Computed values

[PBEsol+SOC] TaFeAs (P-62m): magnetic moment = 0.16 μB/atom
[vdW-DF] CuIn2S4 (P6_3mc): magnetic moment = 0.00 μB/atom
[LDA] VMoF6 (R-3): magnetic moment = 0.62 μB/atom
[PBEsol] TiMnCoGa (F-43m), ε_biax = -0.8% in the (001) plane: magnetic moment = 0.23 μB/atom
[r2SCAN] MnZnGa4O8 (F-43m), +2% biaxial strain in the (111) plane, other dimensions held: magnetic moment = 0.36 μB/atom
[r2SCAN] CeZnIn (P6_3/mmc), +2.25% equibiaxial strain in (11-20), other strain components zero (remark: doubtful: it relaxed to a cell whose proportions differ from the given one's by over 8%): magnetic moment = 0.41 μB/atom
[LDA] MnIn2S2Se2 (C2), up-up-down spin configuration: magnetic moment = 0.24 μB/atom
[LDA] CoCuO4 (I4_1md), under 12 GPa pressure: magnetic moment = 0.26 μB/atom
[LDA] SrMnSO6 (P312): magnetic moment = 0.33 μB/atom
[LDA] Fe3Ir (P4/mmm): magnetic moment = 2.00 μB/atom
[r2SCAN] CuGa4MnSe8 (R3m), +4.5% equibiaxial strain in (0001), other strain components zero: magnetic moment = 0.28 μB/atom
[HISS] CrPtF6 (P-1), spins ferromagnetic: magnetic moment = 0.25 μB/atom
[TM] Ti2FeIr2PdTl2 (P-4m2), on the lattice of Ti2FeIr2PdAl2: magnetic moment = 0.09 μB/atom
[TASK] FeMn3Pt3 (P1): magnetic moment = 0.00 μB/atom
[r2SCAN+rVV10] Fe2Pd3Ni3 (Pmmm), -1% biaxial strain in the (001) plane: magnetic moment = 1.25 μB/atom
[PBEsol] Ag4Co (Ibam), +0.75% axial strain in the [100] direction: magnetic moment = 0.32 μB/atom
[r2SCAN] Ir2CoPt (P4mm), magnetic moments in a 90° spiral: magnetic moment = 0.00 μB/atom
[HISS] Mn2Ir2Co2GaSi (P-4m2), ε_biax = -0.75% in the (001) plane: magnetic moment = 1.29 μB/atom
[HSE06] MgVS2 (C2/m): magnetic moment = 0.00 μB/atom
[r2SCAN] alpha-Sr2CrO4 (I4/mmm): magnetic moment = 0.29 μB/atom
[r2SCAN+rVV10] CoNi12Cu3 (P4/mmm): magnetic moment = 0.57 μB/atom
[PBEsol+SOC] VO2 (Fm-3m): magnetic moment = 0.33 μB/atom
[r2SCAN] Sc2FeCo3 (R-3m): magnetic moment = 0.84 μB/atom
[AM05] SrMnZnP (P4/nmm): magnetic moment = 0.34 μB/atom
[BEEF-vdW] FePd4Ni4 (I4/mmm), ε_biax = -1.5% in the (110) plane: magnetic moment = 0.78 μB/atom
[PBEsol+U] CuZn2P2O8 (P-1), ε_biax = -3.6% in the (100) plane: magnetic moment = 0.08 μB/atom
[r2SCAN] HfCrRuAl (F-43m), parallel spins: magnetic moment = 0.75 μB/atom
[HSE06] D022 VPt3 (I4/mmm): magnetic moment = 0.29 μB/atom [experiment: saturation moment per atom = 0.025 μB (4.2 K, high-field magnetization to 150 kOe)]
[PBE0] EuHCl (P4/nmm), +0.5% axial strain in the [110] direction: magnetic moment = 2.33 μB/atom
[PBEsol] Ti2CoCu (P4/mmm), on the lattice of Ti2CoAu (remark: doubtful: it relaxed to a cell whose proportions differ from the given one's by over 8%): magnetic moment = 0.24 μB/atom
[PBEsol] CrCoCuCd (P4/nmm): magnetic moment = 0.61 μB/atom
[HSE06] AgNiI4 (C2), +4.5% shear strain between [010] and [100]: magnetic moment = 0.00 μB/atom